Q: What does PBE give for wurtzite AlN?
A: The volume is 10.6 Å³/atom.
Experiment gives it a volume of 10.43 Å³/atom (diffraction).

Task: estimate the PBE result for monoclinic Ti3NbB4 [Pm] ((010) plane strained biaxially by -2.4%).
Answer: volume 10.5 Å³/atom

Task: estimate the PBE result for tetragonal TiTaO4 [I-4m2] (ε_[100] = +1.5%, uniaxial).
Answer: volume 12.7 Å³/atom

Task: estimate the PBEsol result for orthorhombic Mg2Pb3S4Se [Imm2].
Answer: volume 23.2 Å³/atom

Task: estimate the MACE-MPA-0 (machine-learned potential) result for HfWO4 [P21/c] (-0.5% uniaxial strain along [010]).
Answer: volume 12.6 Å³/atom

Task: estimate the PBE result for Sr3SSe2 [P-6m2].
Answer: volume 30.3 Å³/atom

Task: estimate the PBEsol result for monoclinic BiSbSTe2 [Cm].
Answer: volume 29.9 Å³/atom

Q: What does PET-OMat-S (machine-learned potential) give for tetragonal KCuNbN2 [P-4m2]?
A: The volume is 17.5 Å³/atom.